Task: estimate the PBE+D3(BJ) result for a two-dimensional structure of W2Se3S in #8 (2-layer slab) (remark: doubtful).
Answer: ionization potential (IP) 4.68 eV

Q: What does PW91 give for the (10-11) surface of Zn2CaAs2 in #164 (12.9-Å-thick slab)?
A: The ionization potential (IP) is 4.67 eV.

Task: estimate the r2SCAN+D3(BJ) result for a two-dimensional structure of In6Se5S in #8 (2-layer slab) (remark: doubtful).
Answer: ionization potential (IP) 6.00 eV

Task: estimate the DFT-LDA result for the (110) surface of zinc-blende GaSb in #216 (17.1-Å-thick slab).
Answer: ionization potential (IP) 4.63 eV
In experiments on the (110) surface of GaSb (F-43m), the ionisation energy is 4.91 eV ((110) face).

Task: estimate the PBE+D3(BJ) result for the (11-20) surface of Sr2F3Cl in #160 (4.2-Å-thick slab).
Answer: ionization potential (IP) 6.73 eV

Task: estimate the PBE+D4 result for a two-dimensional structure of Ga4In7AlTe2Se10 (remark: doubtful).
Answer: ionization potential (IP) 5.70 eV

Q: What does revPBE give for the (11-20) surface of Al2GaP3 in #156 (5.8-Å-thick slab)?
A: The ionization potential (IP) is 5.40 eV.

Q: What does DFT (PBE) give for the (11-20) surface of Zn3HgCdS5 in #160 (5.9-Å-thick slab)?
A: The ionization potential (IP) is 5.98 eV.